Crystal  Space group  System  Theory  Remark  Highest phonon wavenumber at q = 0 (without LO–TO splitting) [1/cm]  experiment
Pb3HfTi2O9  Cmmm  -  MACE-MPA-0 (machine-learned potential)  without LO-TO splitting  797  -
trigonal tellurium  -  under biaxial strain of +2.4% in the (0001) plane  PBE+D3(BJ)  without LO-TO splitting  129  unstrained Te (P3221): highest zone-centre phonon 142 cm⁻¹ (Raman)
CdHgSTe  P3m1  -  vdW-DF-C09  without LO-TO splitting  266  -
Ni2AgSn  F-43m  -  PBE  without LO-TO splitting  184  -